DFT results

As measured, unstrained SiO2 (quartz, P3121) has a band gap of 9.0 eV (approximate).
Q: What does HSE06 give for quartz (SiO2) in #154 (under +1.2% shear between [11-20] and [0001])?
A: The calculated energy gap is 7.7 eV.

Task: estimate the EAM (force field) result for CoPtFe5 in #160.
Answer: Hill-averaged shear modulus G_H 36.11 GPa, VRH Young's modulus 99.60 GPa, elastic constant C11 229.9 GPa, elastic constant C12 110.7 GPa, elastic constant C13 76.91 GPa and elastic constant C33 247.2 GPa

Q: What does HSE06+D3 give for C6H6INO in P21?
A: The calculated E_g (direct) is 4.648 eV.

Q: What does LDA give for Mo3SSe5 in Cm (-1.5% biaxial strain in the (001) plane)?
A: The calculated E_g (direct) is 1.361 eV.

Experiment gives unstrained Al4SiC4 (hexagonal wurtzite-type Al4SiC4, P63mc) a smallest direct gap of 3.2 eV (phase modulated spectroscopic ellipsometry).
Task: estimate the MS2 result for Al4SiC4 in #186 (ε_biax = -2% in the (0001) plane).
Answer: calculated E_g (direct) 2.009 eV

Q: What does MACE-MPA-0 (machine-learned potential) give for Pb3SnO in #221?
A: The volume per atom is 26 Å^3/atom.

Q: What does r²SCAN give for Ca2LaRuO6 in #2?
A: The orientationally averaged effective hole mass (harmonic average) is 3.137 mₑ and the maximum local spin moment is 2.119 μB.

Task: estimate the PBEsol result for Cd3GeO in #221 (using the Ca3GeO cell parameters).
Answer: density of states within about 0.2 eV of the Fermi energy 0.399 states/eV per atom

Q: What does OFR2 give for CdScPS in #160?
A: The volume per atom is 25 Å^3/atom.

Task: estimate the HSE06 result for Cs2RbRuF6 in #87.
Answer: magnetic moment 0.1 μB per atom

Q: What does mBJ give for B3 BeS (ε_biax = -1.5% in the (111) plane)?
A: The effective mass of electrons is 0.40 mₑ.

Q: What does PBEsol give for Mn2NiMoO6 in #146 (remark: doubtful)?
A: The magnetic moment is 0.7 μB per atom.